r²SCAN run on tetragonal strontium nickel tungstate finished: magnetization M = 0.20 μB per atom
GGA-PBEsol run on AsGeLaPt2 (space group Pmm2) finished: density ρ = 11.72 g/cm^3, average distance from each atom to its closest neighbor = 2.657 Å, lattice constant a = 4.378 Å, b lattice parameter = 4.391 Å, cell length c = 9.973 Å, average distance from the As site to its first coordination shell = 2.524 Å
SCAN run on SnSi3C2Ge2 (space group P3m1) finished: density of electronic states g(E) within roughly 0.2 eV on either side of the Fermi level = 0.069 states/eV per atom
HSE run on ordered Ge1.5Si1.5N4 (space group P-6), (0001) biaxial strain, ε = +2.4% finished: calculated minimum direct band gap = 4.153 eV
Stillinger-Weber (force field) run on Cd3SSeTe (space group P3m1), (0001) biaxial strain, ε = +3% finished: V/N = 29.8 Å^3/atom
PET-OMAD-S (machine-learned potential) run on Ge5Li13 (space group P-3m1) finished: formation energy per atom = -0.38 eV/atom
r²SCAN run on AsIn3Sb2 (space group P3m1) finished: V/N = 33.0 Å^3/atom
GGA-PBE run on tantalum arsenide (space group I41md), (001) biaxial strain, ε = -2.25% finished: V/N = 17.3 Å^3/atom
PBE+D3(BJ) run on MoS2Te2W (space group P-6m2), (0001) biaxial strain, ε = +1.5% finished: strain along the (0001) plane normal = -0.625 %
PBE+D3(BJ) run on CGeSi2 (space group P-4m2), (001) biaxial strain, ε = +2% finished: density of electronic states g(E) within roughly 0.2 eV on either side of the Fermi level = 0.150 states/eV per atom, strain-induced change in total energy = 6.814 meV atom⁻¹, mean in-plane normal stress in the tension-positive convention = 3.421 GPa
optB88-vdW run on CaClF (space group P4/nmm), (001) biaxial strain, ε = +0.75% finished: V/N = 17.4 Å^3/atom [expt.: unstrained CaClF (P4/nmm): volume 17.23 Å³/atom (diffraction)]
MEAM (force field) run on delta-titanium nitride, +1.6% uniaxial deformation along [111] finished: strain-induced change in total energy = 2.945 meV atom⁻¹, axial stress under uniaxial loading (tensile positive) = 6.252 GPa